Calculated properties

rock-salt zirconium(IV) carbide (Fm-3m) by SevenNet-0 (machine-learned potential) -> longitudinal wave velocity of the polycrystalline aggregate 8.275 km/s, transverse elastic wave velocity in the polycrystal 4.837 km/s, Debye temperature derived from elastic moduli 676.3 K [experimental value: longitudinal speed of sound 8.24 km/s (298 K), Debye temperature 617 K (NaCl type, 298 K, diffraction, X-ray Debye-Waller factors)]
Cd<sub>4</sub>HgTe<sub>5</sub> (R3m), -0.8% (0001) biaxial strain by DFT (PBEsol) -> ε<sub>zz</sub> (z normal to the (0001) plane) 0.674 %
Ir<sub>3</sub>O<sub>8</sub>Ru (R-3) by vdW-DF2 -> mean atomic volume 10.6 A^3/atom
rock-salt CaS (Fm-3m) by PBE0 -> calculated band gap 4.16 eV [experimental value: band gap 4.41 eV]
gamma-trigermanium tetranitride (Fd-3m), +2% uniaxial deformation along [110] by DFT-LDA (remark: doubtful) -> m<sub>h</sub>* (harmonic average over directions) 0.884 mₑ
hexagonal boron nitride, -2.4% (0001) biaxial strain by HSE06@PBE -> calculated minimum direct energy gap 5.045 eV [experimental value: BN (hexagonal (layered), P63/mmc): smallest direct gap 6.42 eV (film, 300 K, photocurrent excitation spectroscopy)]
Ge<sub>7</sub>Si (P3m1) by DFT (r2SCAN) -> calculated band gap 0.16 eV
Cu<sub>5</sub>O<sub>6</sub>Zn (P-3m1) by SevenNet-0 (machine-learned potential) -> lowest Γ-point phonon frequency excluding acoustic modes (imaginary reported as negative) -229.5 cm⁻¹
Re2RuPtSi2 (Pmn21), +0.8% biaxial strain in the (010) plane by DFT (PBEsol) -> mean atomic volume 13.7 A^3/atom
HgS<sub>6</sub>Zn<sub>5</sub> (P3m1) by DFT (r2SCAN) (remark: doubtful: it includes the strain energy of another functional's geometry) -> formation energy from the elements -0.86 eV per atom
GeSi (P3m1) by DFT-LDA -> calculated minimum direct energy gap 0.634 eV
NiRu (R-3m), +1.2% biaxial strain in the (0001) plane by DFT (PBEsol) -> density of electronic states g(E) within roughly 0.2 eV on either side of the Fermi level 1.461 states/eV per atom, average band velocity magnitude at E<sub>F</sub> 3.139 10⁵ m/s, E<sub>strained</sub> − E<sub>unstrained</sub> 6.022 meV per atom, half-trace of the in-plane stress tensor (compression negative) 6.798 GPa
Mg<sub>3</sub>O<sub>8</sub>Zn<sub>5</sub> (Pm), Pm chemical order, 54% hetero-pairs by DFT-LDA -> formation energy from the elements -2.20 eV per atom
GeO<sub>6</sub>Si<sub>2</sub> (C2), +1.5% (010) biaxial strain by HSE06@PBE -> calculated minimum direct energy gap 6.393 eV
CoPtSi (Pm) by DFT (r2SCAN) -> net spin moment 0.32 Bohr magnetons per atom
BiFeO<sub>6</sub>Sc<sub>2</sub> (Cm), +1% (001) biaxial strain by DFT (PBEsol) -> largest local spin magnetic moment μ<sub>spin</sub> 3.829 Bohr magnetons, E<sub>strained</sub> − E<sub>unstrained</sub> 0.586 meV per atom, half-trace of the in-plane stress tensor (compression negative) 0.792 GPa
Ti2AlSe4 (Fd-3m), at 9 GPa by SCAN -> density of electronic states g(E) within roughly 0.4 eV on either side of the Fermi level 0.387 states/eV per atom, spin polarization ratio near the Fermi energy 50.29 %
antiperovskite Cr<sub>3</sub>GaN, -3.6% (001) biaxial strain by SevenNet-0 (machine-learned potential) (remark: without LO-TO splitting) -> highest phonon wavenumber at q = 0 (without LO–TO splitting) 725 cm⁻¹
Ga<sub>8</sub>S<sub>7</sub>Se (P3m1) by PET-OMAD-S+D3(BJ) (machine-learned potential) -> mean atomic volume 20.6 A^3/atom
C<sub>2</sub>Hf<sub>3</sub>Mo<sub>3</sub>N<sub>4</sub> (P-3m1), at 5 GPa by DFT (r2SCAN) -> density of electronic states g(E) within roughly 0.4 eV on either side of the Fermi level 0.411 states/eV per atom
PbSi<sub>2</sub> (C2/m) by DFT (PBE) -> mean atomic volume 26.5 A^3/atom
ordered MnS0.25Se0.25Te0.5 (R3m, no. 160) by DFT (PBE) -> largest local spin magnetic moment μ<sub>spin</sub> 4.385 Bohr magnetons
Co4GeSi3 (R3), +2% uniaxial strain along [1-100] by DFT (PBEsol) -> calculated band gap 0.00 eV
Cs3Mn2F9 (P63/mmc) by PBE+U -> formation energy from the elements -2.89 eV per atom